Benchmark for K3B6O10Br (R3m)

Volume. Calculations give 13.98 Å³/atom with BLYP, 13.65 Å³/atom with vdW-DF2, 13.06 Å³/atom with MS2, 13.21 Å³/atom with PBE+D3, 13.3 Å³/atom with revPBE+D3, 13.21 Å³/atom with rVV10, 13.23 Å³/atom with PBE0, 13.22 Å³/atom with HSE, 13.08 Å³/atom with r²SCAN, 13.63 Å³/atom with GGA-PBE, 13.53 Å³/atom with B3LYP, 12.48 Å³/atom with LDA, 13.11 Å³/atom with GGA-PBEsol and 13.01 Å³/atom with r2SCANh. Experiment gives 13.12 Å³/atom (296 K, diffraction) and 13.08 Å³/atom (293 K, diffraction).

Lattice constant a. Calculations give 10.11 Å with GGA-PBEsol, 10.29 Å with revPBE, 10.24 Å with BEEF-vdW, 10.14 Å with rev-vdW-DF2, 9.977 Å with LDA, 10.15 Å with PBE+D3, 10.04 Å with HSEsol, 10.11 Å with PBE0, 10.2 Å with GGA-PBE, 10.11 Å with r²SCAN, 10.15 Å with optB86b-vdW, 10.09 Å with r2SCANh, 10.09 Å with r2SCAN+rVV10 and 10.11 Å with HSE. In the lab it is 10.125 Å (296 K, diffraction).

Lattice constant c. Calculations give 8.893 Å with GGA-PBEsol, 8.826 Å with r2SCAN0, 8.847 Å with r2SCANh, 8.803 Å with optB86b-vdW, 8.779 Å with r2SCAN+D3, 8.979 Å with HSE, 9.063 Å with GGA-PBE, 8.859 Å with r²SCAN, 8.683 Å with LDA, 8.974 Å with PBE0, 8.993 Å with revTPSS, 8.84 Å with LAK, 9.193 Å with BLYP and 8.88 Å with MS2. Measurements give 8.859 Å (single crystal) and 8.869 Å (296 K, diffraction).